Experimentally, Sb2SnTe4 (R-3m) has a formation enthalpy of -143.6 kJ/mol (powder, 298 K, EMF of concentration cells). According to rVV10, Sb2SnTe4 [No. 166] has an energy of formation of -0.17 eV per atom.
According to RPA@r2SCAN, delafossite copper scandium oxide [No. 166] has an energy of formation of -2.64 eV per atom.
At the HSE06 level, MgCd2HgS2Se2 [Pm] shows an energy of formation of -0.82 eV per atom.
At the RPA@r2SCAN level, tantalum cobalt silicide (TaCoSi) [No. 216] shows an energy of formation of -0.54 eV per atom.
At the SCAN level, Ge4HfTa2V4Zr [No. 107] shows an energy of formation of -0.59 eV per atom.
At the r²SCAN level, Ru3Zn2Si [Cmmm] shows an energy of formation of -0.23 eV per atom.
At the MACE-MPA-0 (machine-learned potential) level, cesium lithium arsenide (Cs3Li3As2) [No. 166] shows an energy of formation of -0.45 eV per atom.
At the LDA level, BaAlGaSiSe6 [P1] shows an energy of formation of -0.95 eV per atom.
At the LDA level, cadmium copper silicide (CdCuSi) [No. 216] shows an energy of formation of 0.24 eV per atom.
According to r²SCAN, the Ni-Ag-Al compound Ni4AgAl5 [No. 123] has an energy of formation of -0.55 eV per atom.
At the AM05 level, Au2CdGeS3Se [Cm] (remark: doubtful: it includes the strain energy of another functional's geometry) shows an energy of formation of -0.16 eV per atom.
At the r²SCAN level, Hf3TiRu2Pt2Sb4 [C2] shows an energy of formation of -0.92 eV per atom.
At the r²SCAN level, vanadium tungsten germanide (VWGe4) [No. 12] shows an energy of formation of 0.01 eV per atom.
At the SG4 level, NbTaB2 [Pmc21] shows an energy of formation of -0.89 eV per atom.
According to LDA, yttrium scandium indium nitride (Y2ScInN4) [No. 123] has an energy of formation of -1.78 eV per atom.
At the SevenNet-l3i5 (machine-learned potential) level, cesium thallium tantalum oxide (CsTl2TaO4) [No. 8] shows an energy of formation of -1.85 eV per atom.
According to MS0, lead cadmium tin sulfide (Pb2CdSn3S6) [No. 12] has an energy of formation of -0.41 eV per atom.
According to HSE06, In3GaP4 [P-43m] (remark: doubtful: it includes the strain energy of another functional's geometry) has an energy of formation of -0.36 eV per atom.
According to r2SCAN+SOC, C2N4NbTa4Zr [No. 8] has an energy of formation of -1.04 eV per atom.
At the PBEsol level, rubidium cesium platinum carbide (RbCsPtC2) [No. 156] shows an energy of formation of -0.03 eV per atom.
At the r²SCAN level, cesium potassium rubidium telluride (Cs4KRb3Te4) [No. 215] shows an energy of formation of -1.21 eV per atom.
At the HSE06 level, the Mn-Co-Ni compound Mn2CoNi9 [No. 164] shows an energy of formation of -0.22 eV per atom.
At the r²SCAN level, CeAu2In [Fm-3m] shows an energy of formation of -0.73 eV per atom.
According to HSE06, titanium ruthenium boride (TiRu3B) [No. 221] (remark: doubtful: it includes the strain energy of another functional's geometry) has an energy of formation of -0.46 eV per atom.